r2SCAN gives Ge2SbScSe5 (Cm, No. 8) a V/N of 25 A^3/atom.
PBEsol predicts that O8SiSr6 (Fm-3m, No. 225) has a V/N of 16 A^3/atom.
HISS+SOC predicts that HfRh2Cu intermetallic (Fm-3m, No. 225) has a V/N of 15 A^3/atom.
r2SCAN gives the cesium sodium iridium chloride Cs2NaIrCl6 (Fm-3m, No. 225) (+1.6% uniaxial strain along [110]) a V/N of 28 A^3/atom.
rVV10 gives GeS3SeSi (P1, No. 1) (remark: doubtful: it relaxed to a cell whose proportions differ from the given one's by over 8%) a V/N of 26 A^3/atom.
OFR2 predicts that Cu2HgSe4Si (I-42m, No. 121) (-1.5% biaxial strain in the (001) plane) has a V/N of 22 A^3/atom.
r2SCAN predicts that Mg2S4TeZn3 (R3m, No. 160) (-1.5% biaxial strain in the (0001) plane) has a V/N of 22 A^3/atom.
r2SCAN predicts that Sr2PtAu intermetallic (P4/mmm, No. 123) has a V/N of 26 A^3/atom.
r2SCAN gives AuSnAs (P3m1) a V/N of 22 A^3/atom.
PBEsol gives SrRu3Ga2 (P6/mmm) a V/N of 17 A^3/atom.
PET-OMAD-S (machine-learned potential) predicts that the barium magnesium arsenide BaMg2As2 (Fddd, No. 70) has a V/N of 27 A^3/atom.
PBEsol predicts that Ni2B (I4/mcm) (at 4.5 GPa) has a V/N of 8 A^3/atom. Experimentally, Ni2B (I4/mcm) at ambient pressure has a volume of 8.82 Å³/atom (diffraction).
LDA gives AlBiIn3P3 (R3m, No. 160) a V/N of 26 A^3/atom.
PBEsol+U predicts that GeNi2SiY2 (P-6m2, No. 187) has a V/N of 17 A^3/atom.
r2SCAN predicts that the strontium platinum phosphide SrPtP2 (P2/m, No. 10) has a V/N of 22 A^3/atom.
PBEsol gives Sc7In intermetallic (Fm-3m, No. 225) a V/N of 23 A^3/atom.